| Crystal | Symmetry | Method | Remark | Result | lab value |
|---|---|---|---|---|---|
| InCu<sub>4</sub>Sn | F-43m | PET-OMat-S (machine-learned potential) | - | longitudinal speed of sound in a polycrystal 3.832 km/s; transverse speed of sound in a polycrystal 1.819 km/s; elastic Debye temperature 244.2 K | - |
| Y<sub>3</sub>PtGa<sub>3</sub>Si<sub>2</sub> | P-62m | r2SCAN meta-GGA | - | resistivity from phonons at 300 K (in the basal plane) 59.22 μΩ cm; resistivity from phonons at 300 K (along c) 72.59 μΩ cm; electron-phonon coupling constant λ 0.764; electrons' mean free path at 300 K 4.189 nm | - |
| Cd2Sn2BiAs3 | C2 | DFT-LDA | doubtful: it includes the strain energy of another functional's geometry | formation energy 0.0 eV/atom | - |
| chalcopyrite cadmium germanium diarsenide | - | HSE06 hybrid DFT | - | calculated band gap 0.4 eV | band gap = 0.57 eV |